Calculated properties

PBEsol gives Pd2CoSn4 (C2/m, #12) (ε_biax = -1.5% in the (001) plane) an average volume per atom of 19.1 Å³ per atom. MACE-MPA-0 (machine-learned potential) predicts that K2Ag2TiS4 (C2, #5) has an average volume per atom of 27.5 Å³ per atom. PBEsol predicts that RuRh2Ga3 (P4/mmm, #123) has an average volume per atom of 13.5 Å³ per atom. PBEsol gives CrPt6Al (P4/mmm) an average volume per atom of 14.5 Å³ per atom. SevenNet-l3i5+D3(BJ) (machine-learned potential) gives Sb8S9 (R-3m, #166) an average volume per atom of 23.9 Å³ per atom. rVV10 predicts that C8H6S2 (P21/c, #14) has an average volume per atom of 11.4 Å³ per atom. In experiments on it, the volume is 11.85 Å³/atom (173 K, diffraction). PET-OMat-S (machine-learned potential) predicts that Ba2WTiO6 (Fm-3m, #225) has an average volume per atom of 13.7 Å³ per atom. MACE-MPA-0 (machine-learned potential) gives ZrAu3 (Pmmn) (-3% biaxial strain in the (010) plane) an average volume per atom of 18.5 Å³ per atom. LDA predicts that HRhS2 (Pmn21, #31) (ε_biax = -1.6% in the (010) plane) has an average volume per atom of 14.7 Å³ per atom. PBEsol gives PbSnZn2Te4 (C2/m) an average volume per atom of 26.9 Å³ per atom. r2SCAN predicts that FrRb2TaTe4 (I-42m, #121) (I-42m atomic arrangement) has an average volume per atom of 46.4 Å³ per atom. PBEsol predicts that K2SeCl2Br4 (I4/m) has an average volume per atom of 29.2 Å³ per atom. SevenNet-0 (machine-learned potential) gives W2GaC (P63/mmc) an average volume per atom of 13.4 Å³ per atom. r2SCAN predicts that BaCaPb (Pnma, #62) (ε_biax = -1% in the (100) plane) has an average volume per atom of 38.4 Å³ per atom. r²SCAN+D3(BJ) gives C12H12Cl4AuN2 (P-1, #2) an average volume per atom of 11.6 Å³ per atom. HSE06 gives Ta2CoIrSi2 (P-4m2, #115) an average volume per atom of 15.8 Å³ per atom. PET-OMat-S+D3(BJ) (machine-learned potential) gives Ta4Os2NiPdSn4 (I-4, #82) (ε_biax = +1.5% in the (001) plane) an average volume per atom of 19.6 Å³ per atom. r2SCAN predicts that Hf3NbRh12 (Im-3m, #229) (pressure: 6 GPa) has an average volume per atom of 14.5 Å³ per atom. r²SCAN+rVV10 gives Y2CoRu2 (Immm, #71) an average volume per atom of 19.3 Å³ per atom. PET-OMAD-S+D3(BJ) (machine-learned potential) predicts that tetragonal zircon BiVO4 (I41/amd) (+0.75% uniaxial strain along [001]) has an average volume per atom of 14.0 Å³ per atom. When unstrained BiVO4 (I41/amd) is measured, the volume is 14.63 Å³/atom (diffraction). SCAN+rVV10 gives IrSF (P3m1, #156) an average volume per atom of 15.1 Å³ per atom. PET-OMat-S (machine-learned potential) predicts that RuCo2CuAl4 (I4/mmm, #139) has an average volume per atom of 12.5 Å³ per atom. r2SCAN predicts that Fe6IrAl (R-3m, #166) has an average volume per atom of 12.5 Å³ per atom. r²SCAN+D3(BJ) predicts that tantalum disulfide (TaS2) (P42/mnm, #136) has an average volume per atom of 19.9 Å³ per atom. Experiment gives TaS2 (Fmm2) a volume of 35.06 Å³/atom (diffraction).